Simulation summary

SrGaSnH (P3m1) was studied in GGA-PBE, where its volume equals 23 Å^3/atom. In experiments on SrGaSnH (P3m1), the volume is 22.59 Å³/atom (diffraction).
Be2C (Fm-3m) (at 15 GPa) was studied in PET-OMAD-S (machine-learned potential), where its volume equals 6 Å^3/atom. In experiments on Be2C (Fm-3m) at ambient pressure, the volume is 6.77 Å³/atom (diffraction).
Within r2SCAN meta-GGA, SnHfO4 (Cmmm) is found to have a volume of 12 Å^3/atom.
Within MACE-MPA-0 (machine-learned potential), CdSe (P6_3/mmc, No. 194) is found to have a volume of 24 Å^3/atom. Experimentally, CdSe (P63mc) has a volume of 28.05 Å³/atom (diffraction).
NaSbF6 (Fm-3m) (at 10 GPa) was studied in r2SCAN meta-GGA, where its volume equals 15 Å^3/atom. In the lab, NaSbF6 (Fm-3m) at ambient pressure shows a volume of 17.13 Å³/atom (diffraction).
Within GFN1-xTB (tight binding), CSi7 (I-42m, No. 121) is found to have a volume of 19 Å^3/atom.
Pt2Si (I4/mmm) was studied in vdW-DF-C09, where its volume equals 16 Å^3/atom. Experiment gives it a volume of 15.49 Å³/atom (diffraction).
OZn (F-43m, No. 216) was studied in PBE+D3(BJ), where its volume equals 12 Å^3/atom. As measured, OZn (P63mc) has a volume of 11.90 Å³/atom (293 K, diffraction).
B2 AuLu (Pm-3m, No. 221) was studied in GGA-PBE, where its volume equals 22 Å^3/atom. Experimentally, it has a volume of 21.35 Å³/atom (diffraction).
Al2C2W3Zr (P3m1, No. 156) was studied in PET-OMat-S (machine-learned potential), where its volume equals 14 Å^3/atom.
CsCl-type MgRh (Pm-3m) was studied in MS2, where its volume equals 15 Å^3/atom. In experiments on it, the volume is 14.88 Å³/atom (diffraction).
Within GGA-PBEsol, Ca4S3O (Pm-3m) is found to have a volume of 21 Å^3/atom.
beta-Sn (+1.6% biaxial strain in the (001) plane) was studied in PBE+D3(BJ), where its volume equals 28 Å^3/atom. Experiment gives unstrained Sn (I41/amd) a volume of 27.06 Å³/atom (298 K, diffraction).
Within GGA-PBE, NbTaMo (I4mm) is found to have a volume of 17 Å^3/atom.
Si7Sn (P-4m2, No. 115) was studied in PET-OMAD-S (machine-learned potential), where its volume equals 22 Å^3/atom.
Within SevenNet-0 (machine-learned potential), AlBN2 (R3m, No. 160) (+0.8% biaxial strain in the (0001) plane) is found to have a volume of 8 Å^3/atom.
Within GGA-PBEsol, AuInPd2 (P3m1, No. 156) is found to have a volume of 17 Å^3/atom.
2H-S2Sn (P-3m1, No. 164) (-2% biaxial strain in the (0001) plane) was studied in PBE+D3, where its volume equals 23 Å^3/atom.
BrKO3 (R3m, No. 160) (+3.6% biaxial strain in the (0001) plane) was studied in GGA-PBEsol, where its volume equals 17 Å^3/atom. Measurements on unstrained BrKO3 (R3m) find a volume of 16.95 Å³/atom (diffraction).
AuSn3 (Pm-3m) was studied in GGA-PBEsol, where its volume equals 24 Å^3/atom.
Within r2SCAN meta-GGA, CaCN2 (R-3m) is found to have a volume of 15 Å^3/atom. Measurements on CaCN2 (R-3m) find a volume of 14.54 Å³/atom (diffraction).
Within SevenNet-l3i5 (machine-learned potential), Hf2ZrTiN4 (I-4m2) is found to have a volume of 11 Å^3/atom.
CHf2N2W (P3m1, No. 156) was studied in PET-MAD-S 1.6 (machine-learned potential), where its volume equals 11 Å^3/atom.
Within GGA-PBE, AlBNP (P3m1, No. 156) (-1.5% uniaxial strain along [1-100]) is found to have a volume of 12 Å^3/atom.